Within PET-OMat-S (machine-learned potential), monoclinic Ta₂VMoP₄ in Pm is found to have a lowest zone-center optical phonon frequency (negative if imaginary) of 107.9 cm^-1. Within DFT-PBEsol, orthorhombic Cu₂CdSnTe₂S₂ in Fmm2 (+3% biaxial strain in the (001) plane, other dimensions held) is found to have an avg. NN distance rNN of 2.477 angstrom, a d_min(Sn–first shell) of 2.538 angstrom and a longest Sn bond length in the first coordination shell of 2.789 angstrom. Within revPBE, Ag2CuAl2 in I4/mmm (on the lattice of Co2CuAl2) is found to have a density of states N(E) averaged over approximately EF ± 0.2 eV of 0.199 states/eV per atom. tetragonal Ru₇Ni in P4/mmm was studied in GFN1-xTB (tight binding) (remark: doubtful: it relaxed to a cell whose proportions differ from the given one's by over 8%), where its volume equals 14.6 Å³/atom. tetragonal SrCaCo₂O₄ in I4/mmm (+1.5% biaxial strain in the (110) plane) was studied in DFT-PBE, where its volume equals 12.8 Å³/atom. Within rigid-ion Morse (force field), orthorhombic ZnSiO₃ (zinc metasilicate) in Imm2 is found to have a lowest zone-center optical phonon frequency (negative if imaginary) of -25.81 cm^-1. Within r2SCAN0, trigonal MgSiN₂ (magnesium silicon nitride) in P3m1 is found to have a calculated bandgap of 3.77 eV. Experimentally, MgSiN2 (Pna21) has a band gap of 5.6 eV (X-ray emission and absorption). Within DFT-HSE06, alpha-cristobalite germanium dioxide is found to have a calculated bandgap of 5.14 eV. When GeO2 (rutile, P42/mnm) is measured, the band gap is 4.68 eV (10 K, optical absorption). Within DFT-r2SCAN, α-GeTe in R3m (-1.6% biaxial strain in the (11-20) plane) (remark: without LO-TO splitting) is found to have a highest optical phonon frequency at Γ of 154 cm^-1. Experimentally, unstrained GeTe (rhombohedral, R3m) has a highest zone-centre phonon of 122 cm⁻¹ (A1 mode, Raman). tetragonal Ca₂Cd₆SiGe in P4mm (-2.4% uniaxial strain along [001]) was studied in DFT-PBE, where its density of states N(E) averaged over approximately EF ± 0.2 eV equals 0.326 states/eV per atom. Within DFT-PBEsol, tetragonal PbSn₄Se₅ in I4/mmm (+2.25% uniaxial strain along [100], other dimensions held) is found to have an energy relative to the unstrained structure of 3.793 meV atom⁻¹ and a stress along the uniaxial loading direction (positive for tension) of 2.002 GPa. RbBe2BO3F2 in R32 was studied in HSE06@PBE, where its calculated bandgap equals 7.92 eV. Experiment gives RbBe2BO3F2 (R32) an optical gap of 7.75 eV (UV absorption edge).